With HSE06@PBE, we obtain for Ga_Al in wurtzite AlN (site fraction 1/36) a computed max. energy gap near E_F of 5.532 eV and a computed occupied-unoccupied gap of 5.532 eV. Experimentally, undoped AlN (P63mc) has a band gap of 6.0 eV (direct).

Calculations on rhombohedral InGa₂AlO₆ [R3] with GGA-PBEsol yield a computed max. energy gap near E_F of 2.240 eV and a computed occupied-unoccupied gap of 2.240 eV.

Calculations on rhombohedral KRbSn₂O₃ [R3̄m] with GGA-PBE yield a computed max. energy gap near E_F of 1.272 eV and a computed occupied-unoccupied gap of 1.272 eV.

Calculations on cotunnite-type CaF₂ with HSE06@PBE yield a computed max. energy gap near E_F of 10.12 eV and a computed occupied-unoccupied gap of 10.12 eV. In experiments on CaF2 (Fm-3m), the optical gap is 11.2 eV (VUV reflectance).

Calculations on As_Te in cubic CaTe₂ [Pa3̄] (site fraction 1/16) with r²SCAN yield a computed max. energy gap near E_F of 1.405 eV and a computed occupied-unoccupied gap of 0.000 eV.

With GGA-PBE, we obtain for neutral Fᵢ in monoclinic AlGa₅As₆ [Cm] (supercell of 36 atoms) a computed max. energy gap near E_F of 0.382 eV and a computed occupied-unoccupied gap of 0.000 eV.

With HSE, we obtain for neutral B_Ga in trigonal GaBN₂ [P3m1] (supercell of 36 atoms) a computed max. energy gap near E_F of 4.775 eV and a computed occupied-unoccupied gap of 4.775 eV.

Calculations on orthorhombic SbSI [Pnma] with HSE yield a computed max. energy gap near E_F of 2.228 eV and a computed occupied-unoccupied gap of 2.228 eV. Measurements on SbSI (Pnma) find a band gap of 1.88 eV.